How well do first-principles methods describe BaCo10As6 (Pnma)?

Volume. Measurements give 14.82 Å³/atom (diffraction). Calculations give 14.67 Å³/atom with DFT (r2SCAN).